revPBE predicts that O4 Ti1 Zr1 (Cmmm, #65) has a calculated band-gap energy of 2.12 eV. As measured, O4 Ti1 Zr1 (alloy, Pbcn) has a band gap of 3.65 eV (diffuse reflectance at room temperature). SevenNet-0 (machine-learned potential) gives Au1 Cu1 O4 Rb2 (Amm2, #38) a heat of formation of -0.91 eV per atom. DFT-PBE gives Ge2 N8 Si3 Sn1 (Pm, #6) (-1.2% biaxial strain in the (010) plane) a cell volume per atom of 11.9 Å³/atom. DFT (LDA) predicts that Mo1 N2 W1 (Pmm2, #25) (+1.5% uniaxial strain along [100]) has an average DOS within approximately ±0.2 eV of the Fermi level of 0.507 states/eV per atom, an average vF of 5.647 10⁵ m/s, a strain energy of 3.957 meV/atom and a tension-positive uniaxial stress of 8.371 GPa. DFT-PBEsol predicts that Al1 In1 Rb2 Se4 (I-42m, #121) has an incompressibility of 23 GPa. r2SCAN+rVV10 predicts that Al1 Ga4 N5 (R3m, #160) has a hole effective mass (harmonic mean over directions) of 0.448 m0. DFT-PBE predicts that Ge1 S1 Se1 (P3m1, #156) has an average DOS within approximately ±0.4 eV of the Fermi level of 0.211 states/eV per atom. DFT-HSE06 gives Ba2 Ce1 O6 Zr1 (P4/mmm, #123) a calculated direct band gap of 4.450 eV.